Simulation summary

Sr2RuNbO6 [I4/m], (001)-plane biaxial strain: +1.6%, cell clamped out of plane
functional: DFT (PBE)
electronic DOS in a window of about ±0.2 eV centered on the Fermi energy: 0.323 states/eV per atom
spin polarization near EF: -83.11 %
largest atomic spin magnetic moment: 0.798 μB

W2TeO9 [Imma], Imma chemical order, 67% hetero-pairs
functional: r2SCAN meta-GGA
remark: doubtful
hole eff. mass (directional harmonic avg.): 1.788 m0

CdMgS2 [P3m1]
functional: DFT (PBE)
incompressibility: 54 GPa

Ta7WCN5 [Amm2]
functional: SevenNet-l3i5 (machine-learned potential)
minimum optical phonon frequency ω_min at the Γ point (imaginary modes negative): 78.23 cm⁻¹

Ga2AlP2Sb [Imm2], -2.25% equibiaxial strain in (001)
functional: revPBE
remark: doubtful
electron effective mass: 0.34 m0

IrMn [P4/mmm]
functional: DFT (PBEsol)
total magnetic moment per atom: 0.00 μB per atom

ZrSi7C8 [P3m1]
functional: PET-OMat-S (machine-learned potential)
remark: without LO-TO splitting
highest-frequency Γ mode without LO–TO splitting: 889 cm⁻¹

Fe4Co3Pt [P4/mmm]
functional: DFT (PBE)
electronic DOS in a window of about ±0.2 eV centered on the Fermi energy: 0.912 states/eV per atom
spin polarization near EF: -67.25 %
largest atomic spin magnetic moment: 2.811 μB

In2GaSb3 [P3m1], +4.5% equibiaxial strain in (10-10)
functional: DFT (PBEsol)
electronic DOS in a window of about ±0.2 eV centered on the Fermi energy: 0.061 states/eV per atom
mean in-plane stress (negative in compression): 3.274 GPa

Y2InGa3N6 [P31m]
functional: DFT (PBE)
remark: doubtful: it includes the strain energy of another functional's geometry
formation enthalpy: -0.61 eV atom⁻¹

Mg2ZnO3 [C2/m], -3% equibiaxial strain in (001)
functional: rigid-ion Morse (force field)
energy difference ΔE with respect to the unstrained lattice: 20.05 meV per atom
mean in-plane stress (negative in compression): -12.09 GPa

Mg3Sb2 [P-3m1]
functional: DFT (PBE)
average volume per atom: 27.0 Å³ per atom
experiment: volume = 26.18 Å³/atom (diffraction)